r²SCAN50 predicts that wolframite indium orthoniobate has a calculated largest energy gap near the Fermi level of 8.304 eV and a calculated energy of the lowest unoccupied state relative to the highest occupied state of 8.304 eV.
DFT-PBEsol gives S-site I in SnS₂ (tin(IV) sulfide) (Fd-3m, no. 227) (1 in 32) a calculated largest energy gap near the Fermi level of 0.943 eV and a calculated energy of the lowest unoccupied state relative to the highest occupied state of 0.000 eV. Experiment gives undoped SnS2 (2H polytype, hexagonal layered, P-3m1) a band gap of 2.25 eV (single crystal, 300 K, FTIR optical absorption).
DFT-HSE06 gives Ga₂AlLa₃Ca₆N₃ (C2/m, no. 12) a calculated E_g of 0.00 eV.
DFT-HSE06 gives Sr₃NaSb₂H (Immm, no. 71) a calculated E_g of 1.48 eV.